Calculations on Cs (Im-3m) (-1.6% uniaxial strain along [001]) with PET-OMAD-S (machine-learned potential) yield a mean atomic volume of 111.4 A^3/atom. Experiment gives unstrained Cs (Im-3m) a volume of 110.45 Å³/atom (5 K, diffraction).

With DFT (PBEsol), we obtain for orthorhombic FeCo2Ga (Cmmm) (+1% biaxial strain in the (001) plane) a magnetization M of 1.26 μB per atom. In the lab, unstrained FeCo2Ga (Fm-3m) shows a saturation moment per atom of 1.29 μB.